WC gives infinite-layer CaCuO$_2$ (-0.8% biaxial strain in the (110) plane) a N(E) within ~0.2 eV of E$_F$ of 0.176 states/eV per atom, a Fermi-surface average of v$_F$ of 6.675 10⁵ m/s, a strain-induced change in total energy of 1.320 meV atom⁻¹ and an avg. in-plane stress (+ = tension) of -2.338 GPa. DD-r2SCANH gives AgCl$_6$Na$_2$Rh (R3, No. 146) a calculated smallest direct gap of 4.990 eV. r²SCAN predicts that BGaNP (Pmc2$_1$, No. 26) has a speed of sound (shear waves, polycrystal) of 5.043 km/s and an elastic Debye temperature θ$_D$ of 729.9 K. r2SCAN+D3(BJ) predicts that AlB2-type scandium diboride (P6/mmm, No. 191) has a cell volume per atom of 9.9 Å^3/atom. As measured, it has a volume of 10.08 Å³/atom (diffraction). GGA-PBEsol predicts that Cu$_2$FeGaTe$_4$ (I$\bar{4}$, No. 82) has a cell volume per atom of 25.8 Å^3/atom. SevenNet-0 (machine-learned potential) gives TaNb3C2N2 (P3m1) a min. optical phonon freq. at Γ (imag. as negative) of 73.35 cm⁻¹. r²SCAN gives BeCu2SiS4 (I-42m) (+2% biaxial strain in the (100) plane) a min. optical phonon freq. at Γ (imag. as negative) of 106.5 cm⁻¹, a mean electronic dielectric constant ε$_∞$ of 6.571 and an isotropically averaged refractive index n(λ → ∞) of 2.563. r²SCAN predicts that Al$_4$CuNiRh$_6$ (I4/mmm, No. 139) (-0.75% biaxial strain in the (100) plane) has a lattice parameter c of 17.58 Å, a theoretical density of 9.111 g/cm³, an avg. NN distance r$_{NN}$ of 2.529 Å, a minimum distance from Cu to its nearest neighbors of 2.549 Å, a longest center-to-vertex distance in the Cu coordination polyhedron of 2.965 Å and a strain perpendicular to the (100) plane of 0.554 %. MS1 predicts that In$_2$Si$_2$Y (I4/mmm, No. 139) (on the lattice of Mg2YSi2) has a N(E) within ~0.2 eV of E$_F$ of 0.549 states/eV per atom. r²SCAN predicts that CsKSe (C2/m) (on the lattice of CsTlSe) has a min. optical phonon freq. at Γ (imag. as negative) of 20.79 cm⁻¹, a mean electronic dielectric constant ε$_∞$ of 3.510 and an isotropically averaged refractive index n(λ → ∞) of 1.873. DFT-LDA predicts that ordered Mg$_{0.8}$Zn$_{0.2}$O (R$\bar{3}$m, No. 166) has a calculated bandgap of 3.34 eV. HSE gives Mn$_3$Pt (P4mm, No. 99) (remark: not the ground state) a calculated bandgap of 0.00 eV. When Mn3Pt (cubic L1_2, Pm-3m) is measured, the band gap is 0 eV (metallic, no gap). PET-OMAD-S (machine-learned potential) predicts that BiCa$_2$MgN (P4/mmm, No. 123) has an arithmetic mean of the Voigt and Reuss shear moduli of 50.98 GPa, an E$_{VRH}$ of 120.6 GPa, a highest Gamma-point phonon wavenumber of the calculated cell of 455.8 cm⁻¹, a VRH Poisson's ratio of 0.183, a longitudinal wave speed c$_L$ in a polycrystal of 5.011 km/s and a speed of sound (shear waves, polycrystal) of 3.121 km/s. r²SCAN gives SnV (P6/mmm, No. 191) a calculated bandgap of 0.00 eV. r2SCAN+D3(BJ)-ATM predicts that Al$_3$AsSb$_2$Se$_3$Zn$_3$ (Cm, No. 8) has a cell volume per atom of 24.7 Å^3/atom. PET-OMat-S (machine-learned potential) predicts that Mn$_2$V (I4/mmm, No. 139) (remark: without LO-TO splitting) has a highest Γ-point phonon frequency of 313 cm⁻¹.